Calculated properties

scandium indium selenide ScInSe$_2$ [P6$_3$/mmc]
functional: r2SCAN-L
volume: 25.5 Å³/atom

Hf$_4$Au$_4$InGa$_3$ intermetallic [P$\bar{4}$3m]
functional: r²SCAN
volume: 20.6 Å³/atom

SrMn$_2$Bi$_2$ intermetallic [P$\bar{3}$m1]
functional: r²SCAN
remark: not the ground state
lowest optical phonon at the zone centre (negative if imaginary): 46.43 cm⁻¹

strontium tin oxide SrSnO$_3$ [Cmcm]
functional: rigid-ion Morse (force field)
volume: 13.3 Å³/atom
experiment: SrSnO3 (Pnma): volume = 13.13 Å³/atom (diffraction)

magnesium iron oxide MgFe$_2$O$_3$ [C2/m], at p = 4.5 GPa
functional: r2SCAN+rVV10
remark: not the ground state
volume: 9.4 Å³/atom

SrSiAsP [I2$_1$2$_1$2$_1$]
functional: PET-OMat-S (machine-learned potential)
bulk modulus: 49 GPa

β-Ga$_2$O$_3$, +3% biaxial strain parallel to (010)
functional: CAM-B3LYP
calculated smallest direct gap: 6.944 eV
experiment: unstrained Ga2O3 (β, C2/m): smallest direct gap = 4.9 eV (ARPES)

Li$_2$ZnSiS$_2$Te$_2$ [C2]
functional: r²SCAN
hole mass (harmonic mean over directions): 1.275 m_e

CoAuBi$_3$ intermetallic [P2$_1$/m], -1% biaxial strain parallel to (001)
functional: r²SCAN
lattice constant a: 7.690 Å
lattice constant b: 4.005 Å
lattice constant c: 8.090 Å
density: 11.90 g/cm³
mean distance to the nearest neighbour: 2.721 Å
shortest distance from Bi to its first shell of neighbours: 2.688 Å

TaIr$_5$ intermetallic [Cmmm], biaxially strained by +1.5% in the (001) plane, cell otherwise fixed
functional: r²SCAN
lowest optical phonon at the zone centre (negative if imaginary): 104.4 cm⁻¹

Sc$_3$As$_2$S [Immm]
functional: LDA
remark: doubtful: the average over energy may be far from the value at the Fermi level itself, and can even change the other way
density of states within about 0.2 eV of the Fermi level: 0.291 states/eV per atom

zinc hafnium tin oxide Zn$_4$Hf$_3$SnO$_{12}$ [P$\bar{1}$]
functional: MACE-MPA-0 (machine-learned potential)
shear modulus (Hill average): 82.98 GPa
Young's modulus (Hill average): 214.7 GPa
highest zone-centre vibration of the computed cell: 733.0 cm⁻¹
Poisson's ratio (Hill average): 0.293
longitudinal speed of sound in a polycrystal: 5.965 km/s
transverse speed of sound in a polycrystal: 3.225 km/s

Cd3N [P-6m2]
functional: r²SCAN
remark: without LO-TO splitting
highest zone-center phonon: 352 cm-1

Sr$_2$PtCu intermetallic [R3m]
functional: optB88-vdW
calculated band gap: 0.00 eV

Ga2O [P63mc]
functional: MACE-MPA-0 (machine-learned potential)
formation energy: -0.87 eV/atom
experiment: Ga2O (phase not stated): formation enthalpy = -82 kcal/mol (298 K)

Ge$_3$PO$_4$F$_3$ [P1]
functional: r²SCAN
lowest optical phonon at the zone centre (negative if imaginary): 55.60 cm⁻¹
mean electronic relative permittivity: 2.920
long-wavelength refractive index (mean over directions): 1.709

HfFeGa5 [P4/mmm], -1.2% uniaxial strain along [100]
functional: PBEsol
density of states within about 0.2 eV of the Fermi level: 0.364 states/eV per atom
energy relative to the unstrained cell: 1.337 meV/atom
uniaxial stress, positive in tension: -2.367 GPa

Cs$_3$KH$_4$O$_4$ [P1]
functional: evGW@r2SCAN
calculated smallest direct gap: 6.933 eV

Ga$_2$AlBAs$_4$ [P$\bar{4}$2m]
functional: TASK
electron effective mass: 0.22 m_e

strontium iron niobium oxide Sr$_3$FeNb$_2$O$_9$ [P$\bar{3}$m1]
functional: MACE-MPA-0 (machine-learned potential)
volume: 13.5 Å³/atom

LaPtGe2Al [I4mm]
functional: r²SCAN
density: 8.339 g/cm³
mean distance to the nearest neighbour: 2.643 Å
lattice constant a: 4.508 Å
lattice constant c: 9.923 Å
mean distance from the Al site to its 5 nearest neighbours: 2.607 Å

zirconium arsenide Zr$_2$As [I4/mmm], ε_[001] = -1%, uniaxial
functional: mTASK
density of states within about 0.2 eV of the Fermi level: 0.517 states/eV per atom

tetragonal YSi$_2$, biaxially strained by +1.5% in the (001) plane, cell otherwise fixed
functional: HSE06
remark: without LO-TO splitting
highest zone-center phonon: 415 cm-1

potassium gold hydride K$_2$AuH$_5$ [I4mm]
functional: TASK
electron effective mass: 0.88 m_e